DFT results

Formula, Symmetry, Case, Theory, Remark, Result, measured
WMo3Se8, Pmm2, -, MS2, -, calculated lowest direct bandgap 1.111 eV, -
RuCu2Al, P4/mmm, -, MACE-MPA-0 (machine-learned potential), -, second-order elastic constant C11 133.9 GPa; second-order elastic constant C12 158.5 GPa; second-order elastic constant C13 159.8 GPa; second-order elastic constant C33 254.9 GPa; second-order elastic constant C44 85.04 GPa, -
InGaS3, Cm, -0.75% biaxial strain in the (010) plane, LDA, -, calculated lowest direct bandgap 1.301 eV, unstrained InGaS3 (P61): band gap = 2.73 eV (imaging spectroscopic ellipsometry)
FeNi2, I4/mmm, -, LAK, -, electronic DOS in a window of about ±0.2 eV centered on the Fermi energy 0.570 states/eV per atom; ⟨vF⟩ 5.147 10⁵ m/s; spin polarization near the Fermi level -58.39 %; highest spin moment of any atom 2.955 Bohr magnetons, -
Bi7Sb, R3m, -2% uniaxial strain along [0001], r²SCAN, -, "strain energy Es 1.106 meV/atom; σ (uniaxial, tension positive) -0.485 GPa", -
Al2PSb, P-4m2, -, GW (G0W0@LDA), -, calculated energy gap 1.05 eV, -
Bi2GaInO6, P-6m2, -, PBEsol, -, mean atomic volume 14.4 Å³/atom, -
B1 GdN, -, -, r2SCAN+D3(BJ), -, highest spin moment of any atom 6.790 Bohr magnetons, "GdN (Fm-3m): ordered moment = 7 μB (film, 79.4 nm, for Gd, SQUID saturation magnetisation)"
Sb2Se3, Pnma, -, r2SCAN+D3(BJ), -, orientationally averaged effective hole mass (harmonic average) 0.419 m_0, -
VSnS4, C2/m, -, PBE, doubtful: it includes the strain energy of another functional's geometry, ΔEf -0.53 eV per atom, -
SrHfO2F2, R3m, -, PBE, -, density 6.840 g/cm3; mean nearest-neighbour distance 2.194 angstrom; cell length a 3.800 angstrom; unit-cell edge length c 19.58 angstrom; mean distance between the strontium site and the 8 closest atoms 2.540 angstrom, -
TaCSi, Fdd2, under an applied pressure of 1.5 GPa, PBE, -, electronic DOS in a window of about ±0.2 eV centered on the Fermi energy 0.437 states/eV per atom, -
PbBi2SnO6, R32, at 7.5 GPa, PBE, -, calculated energy gap 0.58 eV, -
LaIn2Sn, P4/mmm, -, MACE-MPA-0 (machine-learned potential), -, incompressibility 49 GPa, -
SnNb2Te6, -, two-dimensional structure, PBE, doubtful, electronic DOS in a window of about ±0.2 eV centered on the Fermi energy 0.492 states/eV per atom, -
MnFeCo3Ni3, R-3m, under biaxial strain of +0.8% in the (0001) plane, PBEsol, -, εzz (z normal to the (0001) plane) -0.333 %, -
FeI3O9, P63, -, PBE, not the ground state, net magnetization 0.38 Bohr magnetons per atom, -
NaLiCrF5, P-1, -, PBE+U, -, net magnetization 0.38 Bohr magnetons per atom, -
Pb3CdSeTe3, Amm2, shear strain of +3.6% between the [010] and [100] directions, PBEsol, -, orientationally averaged effective hole mass (harmonic average) 0.092 m_0; strain energy Es 1.689 meV/atom; τ_shear 0.476 GPa, -
HfO2, P42/nmc, -, PBE, -, ε(0) 136.7, HfO2 (phase not stated): static permittivity = 25 (298 K)
LiPbCr2F9, C2/c, -, r²SCAN, -, highest spin moment of any atom 2.860 Bohr magnetons, -
Ta2VN3, P-62m, -, PBE, -, "direction-averaged ωp 2.848 eV; ab-plane unscreened plasma frequency 2.816 eV; ħω_p,c 2.910 eV; ρ × λ (directional average) 26.45 10⁻¹⁶ Ω m²; ab-plane ρ × λ 27.17 10⁻¹⁶ Ω m²; ρλ along the c-axis 25.12 10⁻¹⁶ Ω m²", -
BaSrMnWO6, F-43m, under an applied pressure of 8 GPa, PBEsol, -, mean atomic volume 11.9 Å³/atom, -
W5Mo2, Fmmm, under biaxial strain of +2.25% in the (100) plane, PBE, -, mean atomic volume 16.5 Å³/atom, -